DFT results

r2SCAN meta-GGA run on Ti4O3N (100) in #221, top layer Ti2O2, then Ti2ON finished: workfunction = 1.92 eV
r2SCAN meta-GGA run on Pt (platinum) in #225, (111) surface, top layer Pt, then Pt finished: workfunction = 5.75 eV; vs experiment: work function 5.7 eV (fcc, (111) face)
r2SCAN meta-GGA run on K2NiF4-type distrontium ruthenate (101), top layer half a plane of Sr, then O finished: workfunction = 1.76 eV
r2SCAN meta-GGA run on Ba6Si2O (010) in #14, top layer Ba, then Ba and Si finished: workfunction = 1.95 eV
r2SCAN meta-GGA run on CsCl-type TiIr (111), top layer Ir, then Ti finished: workfunction = 4.79 eV
r2SCAN meta-GGA run on La2IrGa10 in I4/mmm, (001) surface, ending in La over Ga finished: workfunction = 2.85 eV
r2SCAN meta-GGA run on VW3 (110) in #225, top layer VW3, then VW3 finished: workfunction = 4.80 eV
r2SCAN meta-GGA run on LiYbAs (101) in #62, top layer Li, then As finished: workfunction = 2.85 eV
r2SCAN meta-GGA run on Mg2InN (10-11) in #194, top layer half a plane of N, then In finished: workfunction = 3.52 eV
r2SCAN meta-GGA run on WRh3 (0001) in #194, top layer WRh3, then WRh3 finished: workfunction = 5.28 eV
r2SCAN meta-GGA run on EuRh2 in Fd-3m, (100) surface, ending in half a plane of Rh over Eu finished: workfunction = 3.40 eV
r2SCAN meta-GGA run on LaNi2Al3 (111) in #63, top layer La, then Ni finished: workfunction = 3.36 eV